Cs3TaO8 [I-42m] (biaxially strained by +1.5% in the (110) plane) was studied in DFT (LDA), where its elastic strain energy equals 0.845 meV per atom and its mean in-plane normal stress in the tension-positive convention equals 0.740 GPa. wurtzite SiGe [P6_3mc] was studied in DFT (r2SCAN) (remark: without LO-TO splitting), where its highest optical phonon frequency at Γ equals 412 cm^-1. Measurements on Si0.5Ge0.5 (diamond-type random alloy, Fd-3m) find a highest zone-centre phonon of 490 cm⁻¹ (film, 300 K, Raman scattering). Within vdW-DF-C09, GeTi2O6 [C222] is found to have a heat of formation of -2.7 eV per atom. Within DFT (PBEsol), Sc2InAlN4 [R3m] (R3m chemical order, 30% hetero-pairs) is found to have a directionally averaged hole effective mass (harmonic mean) of 0.623 m₀ and an energy relative to the R-3m ordering with 40% unlike pairs of -6.920 meV per atom. lonsdaleite (C) (biaxially strained by -1.5% in the (10-10) plane) was studied in DFT (PBE), where its elastic strain energy equals 10.74 meV per atom and its mean in-plane normal stress in the tension-positive convention equals -20.02 GPa. Within WC, Sb4O4SeTe [C2/m] (remark: doubtful: it includes the strain energy of another functional's geometry) is found to have a heat of formation of -0.9 eV per atom. YGaO3 [R32] (R32 chemical order, 71% hetero-pairs) was studied in MACE-MPA-0 (machine-learned potential), where its volume equals 12 A^3/atom. In3GaSe2S2 [P3m1] was studied in PBE+D3(BJ), where its unit cell dimension a equals 3.879 Å, its length of lattice vector c equals 16.26 Å, its calculated density equals 4.986 g cm⁻³, its mean distance to the closest neighbouring atom equals 2.550 Å, its minimum first-shell distance around In equals 2.533 Å and its longest In–neighbour distance in the first coordination sphere equals 2.781 Å. VWGe2Si2 [P4/mmm] (biaxially strained by +2% in the (001) plane) was studied in SevenNet-0 (machine-learned potential), where its elastic strain energy equals 8.548 meV per atom and its mean in-plane normal stress in the tension-positive convention equals 4.723 GPa. Within DFT (PBEsol), YSi2TaO8 [I-4m2] (+1.5% shear strain between [001] and [110]) is found to have a mean distance to the closest neighbouring atom of 1.720 Å, a minimum first-shell distance around Si of 1.627 Å and a longest Si–neighbour distance in the first coordination sphere of 1.646 Å. CaNi3Mn4O12 [Im-3] was studied in PBE+U, where its largest atomic spin magnetic moment equals 3.050 μ_B. Within MACE-MPA-0 (machine-learned potential), YGa2 [P6/mmm] (under uniaxial strain of -3% in the [0001] direction) is found to have a lowest zone-center optical phonon frequency (negative if imaginary) of 45.83 cm^-1. CdZn2P2 [P-42m] (pressurized to 5 GPa) was studied in WC, where its volume equals 18 A^3/atom. Within PET-OMAD-S+D3(BJ) (machine-learned potential), LiAuI4 [P21/c] is found to have a volume of 29 A^3/atom. Measurements on it find a volume of 33.09 Å³/atom (diffraction). Within vdW-DF-cx, simple cubic Sn (remark: doubtful) is found to have a density of states within about 0.2 eV of the Fermi energy of 0.577 states/eV per atom. Within DFT (PBE), a two-dimensional (2D) nanosheet of MoSe2 (ε_biax = -1.5% in plane) is found to have an ionization potential (IP) of 5.3 eV. Within DFT (PBEsol), h-ScN is found to have a volume of 13 A^3/atom. In the lab, ScN (Fm-3m) shows a volume of 10.94 Å³/atom (diffraction). rock salt CaSe [Fm-3m] was studied in DFT (PBE), where its directionally averaged hole effective mass (harmonic mean) equals 0.403 m₀. Within DFT (PBE), CdZn2O3 [Cm] (biaxially strained by +3.6% in the (001) plane) (remark: doubtful: the gap is so narrow that the bands may be crossed or inverted) is found to have a theoretical minimum direct energy gap of 0.126 eV. Within DFT (PBEsol), Sr2TiNbO6 [P4/mmm] is found to have a volume of 12 A^3/atom. Within DFT (PBEsol), Sr2ZrHfO6 [P4/mbm] is found to have a calculated density of 6.610 g cm⁻³, a mean distance to the closest neighbouring atom of 2.175 Å, a unit cell dimension a of 5.725 Å and a length of lattice vector c of 8.292 Å. Cd2HgSe3 [P3m1] was studied in PBEsol+D3(BJ), where its elastic stiffness constant C44 equals 9.71 GPa, its Hill-averaged Poisson ratio equals 0.411, its longitudinal sound speed in the polycrystalline material equals 3.435 km/s, its shear sound speed (polycrystalline) equals 1.335 km/s and its elastic Debye temperature θD equals 149.7 K. Mg3FeSi2O8 [Pmc2_1] (biaxially strained by -1% in the (001) plane) was studied in DFT (r2SCAN), where its largest atomic spin magnetic moment equals 3.657 μ_B, its elastic strain energy equals 2.153 meV per atom and its mean in-plane normal stress in the tension-positive convention equals -3.053 GPa. Within DFT (r2SCAN), β-brass (CuZn) [Pm-3m] (-3.6% biaxial strain in the (110) plane) is found to have a volume of 12 A^3/atom. Experiment gives unstrained CuZn (Pm-3m) a volume of 12.77 Å³/atom (diffraction). Within PBE+U, VNbO4 [Cmmm] ((110)-layered antiferromagnetic order) is found to have a density of states within about 0.4 eV of the Fermi energy of 0.342 states/eV per atom and a largest atomic spin magnetic moment of 1.652 μ_B. YScH6O6 [P-6] was studied in DFT (PBE), where its directionally averaged hole effective mass (harmonic mean) equals 1.073 m₀. Within DFT (PBEsol), epsilon-FeSi-type NiSi (under uniaxial strain of +2% in the [001] direction) is found to have a density of states within about 0.2 eV of the Fermi energy of 0.331 states/eV per atom, an elastic strain energy of 1.332 meV per atom and a uniaxial tensile stress (negative in compression) of 1.786 GPa. TiMoS5 [Pmn2_1] was studied in DFT (PBEsol) (remark: doubtful: the cell's symmetry or starting geometry may have kept it from a lower structure), where its volume equals 23 A^3/atom. Within r²SCAN+rVV10, SnGeO3 [C2/m] (+0.75% biaxial strain in the (001) plane) is found to have a directionally averaged hole effective mass (harmonic mean) of 0.436 m₀, an elastic strain energy of 0.695 meV per atom and a mean in-plane normal stress in the tension-positive convention of 1.348 GPa. L12 Fe3Pd (in the ferromagnetic phase) was studied in DFT (PBEsol), where its volume equals 12 A^3/atom. In the lab, Fe3Pd (Pm-3m) shows a volume of 13.91 Å³/atom (diffraction). HfZrS2Se2 [P3m1] (+2.4% biaxial strain in the (0001) plane, other dimensions held) was studied in PBE+D3(BJ), where its average electron effective mass equals 0.63 m₀. Zr3VN4 [Pm-3m] (biaxially strained by +0.5% in the (001) plane) was studied in DFT (PBEsol), where its density of states within about 0.4 eV of the Fermi energy equals 0.304 states/eV per atom and its largest atomic spin magnetic moment equals 1.842 μ_B.